[HSE06] Cu2ZnIn2Se4S (space group Cm): calculated min. direct gap = 1.016 eV
[r2SCAN] CAS2 (space group P-3): volume per atom = 13 Å³/atom; vs measured: CaAl2Si2O8 (P-1): volume = 12.86 Å³/atom (diffraction)
[HSE06] LaPo (space group Fm-3m): average DOS within approximately ±0.4 eV of the Fermi level = 0.671 states/eV per atom, ω_max(Γ) of the simulation cell = 129.6 cm^-1
[r2SCAN] ordered Sc0.5In0.5N (space group P3m1), at 12 GPa: frequency of the lowest Γ-point optical mode (negative values denote imaginary frequencies) = 176.3 cm^-1, average lattice thermal conductivity at 300 K = 47.87 W/m-K, lattice contribution to the thermal conductivity normal to the c axis at 300 K = 41.03 W/m-K, lattice thermal conductivity in the c direction at 300 K = 61.53 W/m-K, isotopically pure lattice thermal conductivity κ_pure at 300 K, averaged over x, y and z = 47.98 W/m-K
[r2SCANh] skippenite (Bi2Se2Te) (space group R-3m), at 3 GPa: calculated bandgap energy = 1.2 eV; vs measured: Bi2Se2Te (alloy, R-3m) at ambient pressure: band gap = 0.25 eV (ARPES at 10-80 K)
[rVV10] In3Te4 (space group R-3m), +1% biaxial strain in the (0001) plane, other dimensions held: average nearest-neighbor distance = 3.023 angstrom, shortest Te nearest-neighbour distance = 2.954 angstrom, maximum first-shell Te–neighbour separation r_max = 3.303 angstrom
[PBEsol] SrMgGa4 (space group P6/mmm): average DOS within approximately ±0.2 eV of the Fermi level = 0.447 states/eV per atom, isotropically averaged Drude plasma energy = 6.693 eV, ħω_p,ab = 7.415 eV, free-carrier plasma energy in the c direction = 4.942 eV, direction-averaged resistivity scaling figure of merit (ρ_0λ) = 10.55 10⁻¹⁶ Ω m², ρλ figure of merit for basal-plane transport = 8.994 10⁻¹⁶ Ω m²
[optB86b-vdW] GeSb2Te4 (space group R3m), +2.25% shear strain between [1-100] and [0001]: E_strain = 0.752 meV per atom, shear component of the stress tensor = 0.362 GPa
[PBEsol] Sr6Mg3Zn2Cu (space group Cmmm): enthalpy of formation = -0.1 eV/atom
[PBEsol] MgMnNi4Au2N2 (space group I4/mmm) (remark: not the ground state): bulk modulus K = 195 GPa
[r2SCAN] thortveitite-type Sc2Ge2O7 (space group C2/m), -1.5% biaxial strain in the (100) plane: average high-frequency dielectric constant = 3.587, zero-frequency electronic refractive index (directional average) = 1.894; vs measured: unstrained Sc2Ge2O7 (C2/m): refractive index = 1.847
[r2SCAN] ordered Cd0.2Zn0.8O (space group R3m) (remark: without LO-TO splitting): highest-frequency Γ mode without LO–TO splitting = 586 cm^-1
[PBEsol] Ti2WNbRu4 (space group P4/mmm): frequency of the lowest Γ-point optical mode (negative values denote imaginary frequencies) = -43.58 cm^-1
[HSE12+SOC] L12 VIr3, at 3 GPa: volume per atom = 13 Å³/atom; vs measured: VIr3 (Pm-3m) at ambient pressure: volume = 13.83 Å³/atom (diffraction)
[HSE06] CaMnCl6 (space group C2): net magnetic moment μ = 0.4 μ_B/atom
[rev-vdW-DF2] Pt2S2SeTe (space group P3m1): average DOS within approximately ±0.2 eV of the Fermi level = 0.255 states/eV per atom, shear modulus (VRH average) = 28.04 GPa, aggregate Young's modulus Y (VRH) = 70.24 GPa, second-order elastic constant C11 = 157.7 GPa, second-order elastic constant C12 = 49.79 GPa, second-order elastic constant C13 = 31.89 GPa